Computed values

formula	space group	experimental value	method	shear modulus (VRH average) [GPa]	Hill-averaged Young's modulus [GPa]	elastic stiffness constant C11 [GPa]	elastic stiffness constant C12 [GPa]	elastic stiffness constant C44 [GPa]	Poisson's ratio from the Hill-averaged bulk and shear moduli
zinc-blende InSb	F-43m	shear modulus 22.1 GPa (isotropic average of measured elastic constants), Young's modulus 61.9 GPa (zincblende, isotropic polycrystal average), C11 69.18 GPa (zincblende, extrapolated to 0 K from 4.2 K, at 10 MHz, ultrasound), C12 36.5 GPa (single crystal, 298 K, adiabatic), C44 30.2 GPa (cubic, single crystal, 298 K), Poisson's ratio 0.27 (sphalerite)	r²SCAN	22.23	56.85	62.75	32.82	28.99	0.279